DFT results

Task: estimate the LDA result for Ba2ScTaO6 in Fm-3m (in the Ba2GaTaO6 lattice).
Answer: computed bandgap 3.04 eV
Experiment gives unstrained Ba2ScTaO6 (Fm-3m) a band gap of 4.66 eV (powder, diffuse reflectance).

Task: estimate the SevenNet-l3i5 (machine-learned potential) result for LaAgO2 in R-3m.
Answer: isotropic shear modulus μ (Hill approximation) 23.78 GPa, Young's modulus E in the Hill approximation 65.84 GPa, elastic constant C11 136.1 GPa, elastic constant C12 60.14 GPa, elastic constant C13 69.60 GPa and elastic constant C33 203.1 GPa

Task: estimate the PBEsol result for octalithium stannate in P6_3cm.
Answer: electron band mass 0.59 mₑ

Q: What does PBEsol give for RuSTe in Cm ((001) in-plane biaxial strain of -1%)?
A: The longest Te–X distance (X = first-shell neighbor) is 2.858 Å and the strain perpendicular to the (001) plane is 1.034 %.

Q: What does r2SCAN give for CuZnO2 in P3m1?
A: The formation enthalpy is -1.04 eV per atom.

Q: What does PBE give for 4H-SiC in P63mc (+0.75% biaxial strain in the (0001) plane)?
A: The strain perpendicular to the (0001) plane is -0.139 %.

Task: estimate the r2SCAN result for Hg2Sb2Te5 in P3m1 (P3m1 atomic arrangement with 43% mixed pairs) (remark: doubtful: it includes the strain energy of another functional's geometry).
Answer: energy per atom referenced to the P-3m1-ordered phase with 29% unlike pairs 34.65 meV/atom

Q: What does LDA give for CdZnSe2 in R3m?
A: The computed min. direct gap is 0.528 eV.
As measured, CdZnSe2 (alloy, F-43m) has a band gap of 2.1 eV (experimental value quoted from Adachi's 2009 compilation).

Task: estimate the RPBE result for CaCdPCl in Pmm2.
Answer: formation enthalpy -0.96 eV per atom

Task: estimate the PBE result for MnFePt6 in P4/mmm.
Answer: near-Fermi-level density of states (DOS, window half-width ≈ 0.2 eV) 0.835 states/eV per atom, electron spin polarization in an energy window around E_F 2.70 % and largest atomic spin magnetic moment 3.803 μ_B

Task: estimate the PBE result for zircon-type YAsO4 in I41/amd (-0.8% uniaxial strain along [100]).
Answer: minimum optical phonon frequency ω_min at the Γ point (imaginary modes negative) 93.23 1/cm, relative permittivity ε_r (electronic contribution, averaged over directions) 3.601 and n_∞ (orientational average) 1.898

Q: What does GFN1-xTB (tight binding) give for boron nitride in Fmm2 ((010) in-plane biaxial strain of -2.4%)?
A: The energy difference ΔE with respect to the unstrained lattice is 38.50 meV/atom and the avg. in-plane stress (+ = tension) is -29.31 GPa.

Q: What does PET-MAD-S 1.6 (machine-learned potential) give for In4Ga2P3Sb3 in P3m1 (remark: without LO-TO splitting)?
A: The maximum zone-center phonon frequency (no LO-TO splitting) is 343 1/cm.

Task: estimate the PBEsol result for a free-standing 2D crystal of HfSTe (isotropic in-plane strain of -1%).
Answer: minimum optical phonon frequency ω_min at the Γ point (imaginary modes negative) 90.20 1/cm

Q: What does PBEsol give for Mg2Cd2SSeTe2 in Pmm2 (ε_biax = +1% in the (001) plane, all other strains zero)?
A: The computed bandgap is 1.02 eV.

Task: estimate the PBE result for HfNb3 in P2/m (remark: doubtful).
Answer: avg. Fermi velocity v_F 3.549 10⁵ m/s

Q: What does PET-MAD-S 1.6 (machine-learned potential) give for ZrTa2C3 in Immm?
A: The volume is 11.7 Å^3/atom.

Task: estimate the MACE-MPA-0+D3(BJ) (machine-learned potential) result for Ba2YbSbO6 in Fm-3m.
Answer: formation enthalpy -2.66 eV per atom

Q: What does MACE-MPA-0 (machine-learned potential) give for TiNbC2 in P4/mmm (at 4.5 GPa)?
A: The minimum optical phonon frequency ω_min at the Γ point (imaginary modes negative) is 217.9 1/cm.

Q: What does PBE give for MgCuZn4O6 in P3m1?
A: The largest atomic spin magnetic moment is 0.306 μ_B.

Q: What does PBEsol give for ZrMo3N4 in P-3m1 (pressure: 6 GPa)?
A: The computed bandgap is 0.00 eV.

Task: estimate the PBEsol result for IrSn2 in Fm-3m.
Answer: volume 21.2 Å^3/atom
Experimentally, it has a volume of 21.22 Å³/atom (diffraction).

Task: estimate the PBE result for In2GaAsSb2 in P3m1 (under uniaxial strain of +2% in the [1-100] direction, other dimensions fixed).
Answer: minimum optical phonon frequency ω_min at the Γ point (imaginary modes negative) 33.92 1/cm

Q: What does SevenNet-l3i5+D3(BJ) (machine-learned potential) give for PbSnBr6 in P312 (remark: without LO-TO splitting)?
A: The maximum zone-center phonon frequency (no LO-TO splitting) is 203 1/cm.

Q: What does rSCAN give for purple plague (Al2Au) in Fm-3m?
A: The near-Fermi-level density of states (DOS, window half-width ≈ 0.2 eV) is 0.294 states/eV per atom and the avg. Fermi velocity v_F is 11.27 10⁵ m/s.

Q: What does PBE give for Tm6Ni2Ga in Immm?
A: The volume is 23.4 Å^3/atom.

Q: What does PBE give for a free-standing 2D crystal of WMoS4 (in-plane uniaxial ε = -1.5%, ⊥ shortest lattice translation)?
A: The ionization potential (IP) is 5.81 eV.

Q: What does PBE give for Pb2NbZrO6 in P4/mmm?
A: The volume is 14.2 Å^3/atom.

Q: What does WC give for YAlAs2 in P4/mmm?
A: The avg. Fermi velocity v_F is 5.896 10⁵ m/s.

Task: estimate the RPBE result for manganese pyrophosphate in P2_1/c (remark: not the ground state).
Answer: harmonic average of the effective mass of holes over crystal directions 1.616 mₑ and largest atomic spin magnetic moment 4.573 μ_B

Task: estimate the MACE-MPA-0 (machine-learned potential) result for KLiTaNbO6 in R3 (remark: without LO-TO splitting).
Answer: maximum zone-center phonon frequency (no LO-TO splitting) 886 1/cm

Task: estimate the PBE+U result for RbCoSiO4 in Pnma.
Answer: magnetic moment 0.00 μB per atom